SevenNet-l3i5 (machine-learned potential) gives CaH4Zn (space group Cmmm, no. 65) (remark: doubtful: it relaxed to a cell whose proportions differ from the given one's by over 8%; without LO-TO splitting) a highest Γ-point phonon frequency of 1608 cm⁻¹.
MACE-MPA-0 (machine-learned potential) gives CdMg2S4Sn (space group P4/mmm, no. 123) an enthalpy of formation of -0.86 eV per atom.
revPBE+D3(BJ) gives Al2AsSb (space group R3m, no. 160) a lowest optical phonon frequency at Γ (imaginary shown as negative) of 57.04 cm⁻¹.
PBE predicts that CdPbSSe (space group P6_3mc, no. 186) has a theoretical VBM–CBM gap of 1.14 eV.
When AgS3Ta (Cmc21) is measured, the volume is 18.39 Å³/atom (diffraction). r²SCAN gives AgS3Ta (space group R3c, no. 161) a V/N of 20.4 Å^3/atom.
LDA (VWN) gives CuPbZr (space group P6_3/mmc, no. 194) (remark: doubtful) an electronic density of states near the Fermi level (within about 0.2 eV) of 0.357 states/eV per atom.
When unstrained MoB (α, I41/amd) is measured, the band gap is 0 eV (metallic, no gap). TPSS predicts that molybdenum monoboride (MoB) (space group I4_1/amd, no. 141) ((001) biaxial strain, ε = -2.4%) has a theoretical VBM–CBM gap of 0.00 eV.
PET-MAD-S 1.6 (machine-learned potential) gives CdPbS2 (space group P4/mmm, no. 123) (remark: without LO-TO splitting) a highest Γ-point phonon frequency of 166 cm⁻¹.
PBE gives CdSe3Zn2 (space group Cc, no. 9) an enthalpy of formation of -0.67 eV per atom.
When unstrained Ni0.5Pt0.5 (alloy, Fm-3m) is measured, the ordered moment is 0.28 μB (for Ni, magnetic diffuse neutron scattering). PBE gives NiPt (space group P2, no. 3) (uniaxial [001] strain of -0.8%) an electronic density of states near the Fermi level (within about 0.2 eV) of 1.559 states/eV per atom, a spin polarisation in the vicinity of the Fermi level of -57.79 %, a largest atomic spin magnetic moment of 0.807 μ_B, an E(ε) − E(0) of 0.657 meV per atom and a uniaxial stress (tension positive) of -1.957 GPa.
r²SCAN gives Hf3N2O3 (space group Cmc2_1, no. 36) a theoretical E_g^dir of 3.849 eV.
r²SCAN gives CaF10V2 (space group C2, no. 5) a largest atomic spin magnetic moment of 0.960 μ_B.
PBE predicts that ScGaInAlO6 (space group Cm) (-0.8% uniaxial strain along [010]) (remark: doubtful) has a direction-averaged hole mass m_h (harmonic mean) of 4.998 mₑ.
PBEsol gives CSi5Sn2 (space group Cmm2, no. 35) a V/N of 20.2 Å^3/atom.
MEAM (force field) predicts that CsCl-type AlPd (uniaxial [110] strain of -1.6%) has a V/N of 13.2 Å^3/atom.
Stillinger-Weber (force field) predicts that Cd2S3Te3Zn4 (space group Cm, no. 8) has a V/N of 25.5 Å^3/atom.